Compound, Space group, Case, Method, Remark, Result, observed
cubic ZrC, -, biaxially strained by +0.75% in the (001) plane, DFT (PBEsol), doubtful, unscreened plasma frequency along c 3.137 eV, -
BaAl4, I4/mmm, -, DFT (PBEsol), doubtful, unscreened plasma frequency along c 2.478 eV; ρ × λ parallel to the c axis 51.60 10⁻¹⁶ Ω m², -
WC-type NbN, -, -, DFT (PBEsol), doubtful, unscreened plasma frequency along c 1.403 eV, "NbN (Fm-3m): plasma energy = 10.6 eV (film, ellipsometry)"
D022 TaAl3, -, -, DFT (PBEsol), doubtful, unscreened plasma frequency along c 2.056 eV, -
TiNbB, P3m1, on the lattice of TiNbC, DFT (PBEsol), doubtful, unscreened plasma frequency along c 2.357 eV, -
W, Im-3m, "under biaxial strain of -3% in the (001) plane, other dimensions fixed", DFT (PBE), -, unscreened plasma frequency along c 8.397 eV; (ρλ)_avg over directions 7.020 10⁻¹⁶ Ω m²; ρλ perpendicular to the c-axis 6.966 10⁻¹⁶ Ω m²; ρ × λ parallel to the c axis 7.129 10⁻¹⁶ Ω m², "W (Im-3m): product of resistivity and mean free path = 10.1 10⁻¹⁶ Ω m² (film, by Fuchs' model, Fuchs-Sondheimer fit of resistivity against thickness); unstrained W (Im-3m): plasma energy = 7 eV (infrared surface-wave interferometry)"
ZrC2, P6/mmm, -, DFT (r2SCAN), doubtful, unscreened plasma frequency along c 6.737 eV, -
rhombohedral Sb, R-3m, -, DFT (PBEsol), -, unscreened plasma frequency along c 1.984 eV; (ρλ)_avg over directions 71.62 10⁻¹⁶ Ω m²; ρ × λ parallel to the c axis 98.91 10⁻¹⁶ Ω m², -